First-principles data

Within HSE, Ca2Cu4Te3Se in Cm, #8 is found to have a calculated minimum direct band gap of 1.599 eV and a reciprocal of the direction-averaged inverse hole effective mass of 0.286 m_0.
Rb2Zn2OSe2 in C2/m was studied in DD-r2SCANH, where its calculated minimum direct band gap equals 3.920 eV.
Sc2GaAl2N5 in R3m, #160 (on the lattice of Sc2InAl2N5) was studied in HISS, where its calculated minimum direct band gap equals 3.320 eV.
double perovskite tricalcium tungstate (+0.75% shear strain between [100] and [010]) was studied in HSE, where its calculated minimum direct band gap equals 4.905 eV.
Measurements on unstrained Rb2SnCl6 (Fm-3m) find an optical gap of 4.42 eV (powder, diffuse reflectance). vacancy-ordered double perovskite Rb2SnCl6 in Fm-3m (+2% uniaxial strain along [001], other dimensions held) was studied in RS-DDH, where its calculated minimum direct band gap equals 5.508 eV.
Ba2RhTaO6 in Fm-3m, #225 was studied in Hartree-Fock, where its calculated minimum direct band gap equals 13.13 eV.
Mg2Ga2Se3Te2 in P-3m1, #164 was studied in HSE06+D3(BJ), where its calculated minimum direct band gap equals 2.181 eV and its reciprocal of the direction-averaged inverse hole effective mass equals 0.421 m_0.
Pb2H2O2ClBr in P3m1, #156 was studied in HSE, where its calculated minimum direct band gap equals 4.282 eV.
In experiments on unstrained ZnSiP2 (I-42d), the smallest direct gap is 2.96 eV (300 K, electroreflectance). Within HLE17, chalcopyrite zinc silicon diphosphide in I-42d, #122 (+1.6% uniaxial strain along [100], other dimensions held) is found to have a calculated minimum direct band gap of 2.344 eV.
Within M06-SX, Cd2HgZnSe3S in Pmm2 (-1.2% biaxial strain in the (001) plane) is found to have a calculated minimum direct band gap of 1.272 eV.
Sc2AlN3 in P21/m, #11 was studied in AK13, where its calculated minimum direct band gap equals 1.124 eV.
Within evGW@r2SCAN, Ca2ICl3 in Cm, #8 is found to have a calculated minimum direct band gap of 7.494 eV.
Within r²SCAN, CaLa2ZrO6 in R3, #146 is found to have a calculated minimum direct band gap of 4.999 eV.
When WSe2 (P63/mmc) at ambient pressure is measured, the smallest direct gap is 1.69 eV (0 K, reflectance of the A exciton). 2H-tungsten(IV) selenide (at 4.5 GPa) was studied in GFN1-xTB (tight binding), where its calculated minimum direct band gap equals 1.929 eV.
Measurements on Ga0.5In0.5As (alloy, F-43m) find a band gap of 0.75 eV. InGaAs2 in Pmn21 was studied in HSE, where its calculated minimum direct band gap equals 0.654 eV.
Within RS-DDH, Mg3Cd3Se2Te4 in P3m1, #156 is found to have a calculated minimum direct band gap of 1.962 eV.